DFT results

- Sr$_{2}$RuBO$_{6}$ (Fm-3m): r²SCAN (remark: not the ground state) maximum spin magnetic moment on a single atom 1.630 μB
- M'-GdTaO$_{4}$, (001)-plane biaxial strain: -2%: r2SCAN0 maximum spin magnetic moment on a single atom 6.959 μB, elastic strain energy 9.542 meV per atom, avg. in-plane stress (+ = tension) -6.327 GPa
- MnNbVO$_{6}$ (manganese niobium vanadium oxide) (P1), cell parameters taken from CuNbVO$_{6}$: vdW-DF-C09 maximum spin magnetic moment on a single atom 4.083 μB
- ordered MoIn$_{0.5}$Ga$_{0.5}$O$_{4}$ (Imm2): HSE06 maximum spin magnetic moment on a single atom 0.692 μB, ΔE$_{mix}$ vs. I41md MoGaO$_{4}$ and I41md MoInO$_{4}$ 25.67 meV per atom
- K$_{2}$CrH$_{5}$ (potassium chromium hydride) (P4/mmm): HSE06 maximum spin magnetic moment on a single atom 2.412 μB
- CuSeO$_{3}$ (P-1): HSE06+D3(BJ) (remark: not the ground state) maximum spin magnetic moment on a single atom 0.751 μB [measured: CuSeO3 (P21/c): ordered moment 0.73 μB (for Cu, the larger of two copper sites' moments, at 1.5 K, by neutron diffraction, on a powder and a single crystal)]
- CuSiO$_{3}$ (Pmma), (001)-plane biaxial strain: +0.5%: HSE06+D3(BJ) (remark: not the ground state) maximum spin magnetic moment on a single atom 0.778 μB, elastic strain energy 0.340 meV per atom, avg. in-plane stress (+ = tension) 0.971 GPa
- CaMgVI$_{6}$ (calcium magnesium vanadium iodide) (P312): rVV10 maximum spin magnetic moment on a single atom 2.728 μB
- Ag$_{2}$FeBr$_{4}$ (silver iron bromide) (Cmmm): r2SCAN-L maximum spin magnetic moment on a single atom 3.522 μB
- NdSeF (Cmme), cell parameters taken from NdTeF: PBEsol maximum spin magnetic moment on a single atom 2.970 μB
- ZnFeSe$_{2}$ (zinc iron selenide) (P-4m2): sX-LDA (remark: not the ground state) maximum spin magnetic moment on a single atom 3.822 μB
- YbLuCo$_{4}$ intermetallic (I-4m2): PBEsol maximum spin magnetic moment on a single atom 1.260 μB
- TiCrNiAl intermetallic (F-43m), -1.2% [001] uniaxial strain: LAK maximum spin magnetic moment on a single atom 3.753 μB
- Mg2ZnCu2O5 (Imm2): HSE06 maximum spin magnetic moment on a single atom 0.788 μB
- Mn$_{2}$CoAl intermetallic (F-43m), applied [110]–[001] shear of +4.5%: r2SCAN+rVV10 (remark: doubtful: the run may have ended in a false, metastable or unconverged electronic or spin state) maximum spin magnetic moment on a single atom 3.647 μB
- TaV$_{2}$MoO$_{6}$ (tantalum vanadium molybdenum oxide) (R3), P = 2.5 GPa: r²SCAN (remark: doubtful) maximum spin magnetic moment on a single atom 2.083 μB
- Sr$_{2}$MnO$_{2}$Cl$_{2}$ (I4/mmm), +0.8% [001] uniaxial strain: r²SCAN maximum spin magnetic moment on a single atom 4.231 μB, elastic strain energy 0.271 meV per atom, σ (uniaxial, tension positive) 0.549 GPa
- K2FeGeTe4 (I-42m), -0.5% uniaxial strain along [001]: PBEsol maximum spin magnetic moment on a single atom 3.234 μB, elastic strain energy 0.127 meV per atom, σ (uniaxial, tension positive) -0.267 GPa
- ZnMn$_{2}$SnO$_{6}$ (zinc manganese tin oxide) (R3): PBEsol maximum spin magnetic moment on a single atom 3.697 μB
- ilmenite-type ZnMnO$_{3}$: HSE06 maximum spin magnetic moment on a single atom 2.760 μB
- Pb2FeNbO6 (Fm-3m): r²SCAN (remark: not the ground state; doubtful: two programs disagree under PBEsol) maximum spin magnetic moment on a single atom 4.077 μB [measured: PbFe0.5Nb0.5O3 (alloy, rhombohedral perovskite, R3): ordered moment 2.55 μB (polycrystal, for Fe, 4.2 K, neutron diffraction)]
- Pd$_{3}$FeZn$_{2}$ intermetallic (P4/mmm), cell parameters taken from Pd$_{3}$FeCu$_{2}$: HSE06 maximum spin magnetic moment on a single atom 3.577 μB
- Sr3FeNb2O9 (P-3m1): MS0 maximum spin magnetic moment on a single atom 0.000 μB
- PdNiBr$_{6}$ (palladium nickel bromide) (R-3): HSE06 (remark: not the ground state) maximum spin magnetic moment on a single atom 1.559 μB
- MoAlO$_{4}$ (molybdenum aluminum oxide) (Cmmm), cell parameters taken from MoInO$_{4}$: PBEsol+SOC maximum spin magnetic moment on a single atom 0.935 μB, maximum absolute local orbital moment 0.066 μB
- BaMoPO6 (P312, no. 149): PBEsol+U (remark: not the ground state) maximum spin magnetic moment on a single atom 0.955 μB
- MgVO$_{3}$ (magnesium vanadium oxide) (Cmcm), -1% [001] uniaxial strain: HISS maximum spin magnetic moment on a single atom 0.782 μB, elastic strain energy 0.989 meV per atom, σ (uniaxial, tension positive) -2.316 GPa
- Cs$_{2}$KMoBr$_{6}$ (cesium potassium molybdenum bromide) (Fm-3m): OFR2 maximum spin magnetic moment on a single atom 2.430 μB
- La$_{6}$IrO$_{12}$ (lanthanum iridium oxide) (R-3): HSE06 maximum spin magnetic moment on a single atom 1.309 μB
- Eu$_{2}$FeH$_{6}$ (europium iron hydride) (Fm-3m), (001)-plane biaxial strain: -1%: PBEsol maximum spin magnetic moment on a single atom 6.550 μB, elastic strain energy 1.076 meV per atom, avg. in-plane stress (+ = tension) -1.458 GPa
- CeHCl$_{2}$ (P6$_{3}$/mmc): r2SCAN+D3(BJ) (remark: doubtful: the cell isn't fully relaxed) maximum spin magnetic moment on a single atom 0.930 μB
- tetragonal rutile VO$_{2}$, under uniaxial strain of +2% in the [110] direction, other dimensions fixed: HSE06 maximum spin magnetic moment on a single atom 0.894 μB, elastic strain energy 6.232 meV per atom, σ (uniaxial, tension positive) 9.957 GPa